According to MACE-MPA-0 (machine-learned potential), CoIr2NiSi4 in Pm, monoclinic (under 4 GPa) has a volume of 13 Å³ per atom.
According to GGA-PBE, cubic barium metastannate (+2.4% equibiaxial strain in (110)) has a volume of 15 Å³ per atom. Experimentally, unstrained BaSnO3 (Pm-3m) has a volume of 13.87 Å³/atom (diffraction).
According to PET-OMAD-S (machine-learned potential), Ta3NbC4 in C2/m (+3% biaxial strain in the (001) plane) has a volume of 11 Å³ per atom.
According to WC, zinc-blende ZnS in F-43m has a volume of 19 Å³ per atom. In the lab, it shows a volume of 19.78 Å³/atom (diffraction).
According to WC, wurtzite gallium monoarsenide in P63mc, hexagonal has a volume of 23 Å³ per atom. As measured, GaAs (F-43m) has a volume of 22.59 Å³/atom (diffraction).
According to GGA-PBEsol, B2 RhAl in Pm-3m (at 15 GPa) has a volume of 12 Å³ per atom.
At the DFT-LDA level, fcc columbium shows a volume of 18 Å³ per atom. In experiments on Nb (Im-3m), the volume is 18.07 Å³/atom (diffraction).
According to GGA-PBEsol, Pb2HfTiO6 in Pmm2, orthorhombic has a volume of 13 Å³ per atom.
According to r²SCAN, Cu4In3Sn in Pmm2, orthorhombic (+1.2% [001] uniaxial strain) has a volume of 18 Å³ per atom.
According to r2SCAN+rVV10, In3B4N7 in Cm, monoclinic (under 2 GPa) has a volume of 12 Å³ per atom.
At the MACE-MPA-0 (machine-learned potential) level, PbSi5C6 in P3m1, trigonal shows a volume of 12 Å³ per atom.
According to PET-OMat-S (machine-learned potential), TlAlPAs in R3m, rhombohedral has a volume of 26 Å³ per atom.